rhombohedral CS14 (space group R-3m), at 1.5 GPa by MACE-MPA-0+D3(BJ) (machine-learned potential) (remark: doubtful: it relaxed to a cell whose proportions differ from the given one's by over 8%) -> cell volume per atom 23.2 Å³/atom; vs measured: CS14 (R-3m) at ambient pressure: volume = 25.30 Å³/atom (diffraction)
YPd2Sb (space group Fm-3m) by RPA@r²SCAN -> E_form -0.95 eV per atom